First-principles data

Y4Ge2BrCl3 (Pm)
functional: HSEsol
cell volume per atom: 27.6 Å³/atom

Cs2BeAs2 (C2/c)
functional: HSEsol
cell volume per atom: 31.0 Å³/atom

HfTaC2 (R-3m)
functional: DFT (PBEsol)
cell volume per atom: 11.5 Å³/atom

K2PoO3 (P63)
functional: r2SCAN meta-GGA
cell volume per atom: 20.1 Å³/atom

CeMg8Al (C2/m)
functional: DFT (PBE)
cell volume per atom: 23.2 Å³/atom

K2AgRhF6 (R3)
functional: r2SCAN meta-GGA
cell volume per atom: 16.1 Å³/atom

Cu2WO4 (P4/nbm)
functional: r2SCAN meta-GGA
cell volume per atom: 13.2 Å³/atom
experiment: Cu2WO4 (P1): volume 12.58 Å³/atom (diffraction)

VW8Os (I4/mmm)
functional: r2SCAN meta-GGA
cell volume per atom: 15.5 Å³/atom

La2PtH3O2 (C2/m)
functional: r2SCAN meta-GGA
cell volume per atom: 13.8 Å³/atom

NaV2O4 (Pnma)
functional: r²SCAN+U
cell volume per atom: 10.1 Å³/atom
experiment: NaV2O4 (C2/c): volume 11.58 Å³/atom (293 K, diffraction)

RbGa3 (I-4m2)
functional: DFT (PBE)
cell volume per atom: 26.0 Å³/atom

RbTl3PbTe3 (C2/m)
functional: r²SCAN+rVV10
cell volume per atom: 33.8 Å³/atom

LaPt2Al3 (Cmcm)
functional: r2SCAN meta-GGA
cell volume per atom: 19.1 Å³/atom

Li2TaSbO6 (R-3)
functional: r²SCANh
cell volume per atom: 10.4 Å³/atom

Tl2HgSnSe4 (C222)
functional: r²SCAN+rVV10
cell volume per atom: 28.8 Å³/atom

TiTaN3 (Pnma)
functional: r2SCAN meta-GGA
cell volume per atom: 9.5 Å³/atom